formula, symmetry, system, method, theoretical band gap [eV], experiment
Ca4PbTe5, "I4/mmm, No. 139", "(100) slab, film 9.0 angstroms in thickness", HSE06 hybrid DFT, 1.90, -
TlCl, "Fm-3m, No. 225", "(001) slab, film 12.7 angstroms in thickness", GW (G₀W₀@r²SCAN), 5.12, "bulk TlCl (Pm-3m): band gap 3.2 eV (single crystal, luminescence excitation spectra)"
Ag2GaS3, Cc, "(010) surface, 6.0 Å film", HSE06 hybrid DFT, 0.00, -
chalcopyrite BeSiN2, -, -, RS-DDH, 5.38, -
BaLa2Zn3, "P4/mmm, No. 123", -, r²SCAN+SOC, 0.00, -
Fr2Se, "Fm-3m, No. 225", "(110) slab, film 11.9 angstroms in thickness", HSEsol, 1.89, -
NaNpCO5, "Pmn21, No. 31", "(100) slab, film 12.2 angstroms in thickness", HSEsol, 0.86, -
Pd2In, "Pnma, No. 62", "(001) slab, film 8.2 angstroms in thickness", PBEsol+DMFT, 0.00, -
H2V2O5, "C2/m, No. 12", "(100) slab, film 17.9 angstroms in thickness", DFT (PBEsol), 0.00, "H2V2O5 (C2/m): optical gap 1.2 eV (nanostructure, absorption onset from reflectance)"
CaAg2GaS4, "I-42m, No. 121", "(100) slab, film 6.8 angstroms in thickness", DFT-LDA, 0.00, -
hexagonal WSi2, P6222, -, HSE06 hybrid DFT, 0.46, "WSi2 (hexagonal, P6222): band gap 0.4 eV (film, from temperature dependence of resistivity, resistivity versus temperature)"
CaMgS2, "Cmcm, No. 63", "(001) slab, film 8.2 angstroms in thickness", rev-vdW-DF2, 2.97, -
U2RuC2, "I4/mmm, No. 139", "(001) slab, film 12.3 angstroms in thickness", DFT-LDA, 0.00, -
Y2SSeH2, "P-3m1, No. 164", "(11-20) slab, film 7.5 angstroms in thickness", HISS, 3.27, -
SrCd6Zn4, "P-6m2, No. 187", -, HSE06 hybrid DFT, 0.00, -
AuAlS2, "C2/c, No. 15", -, HSE12s, 1.60, -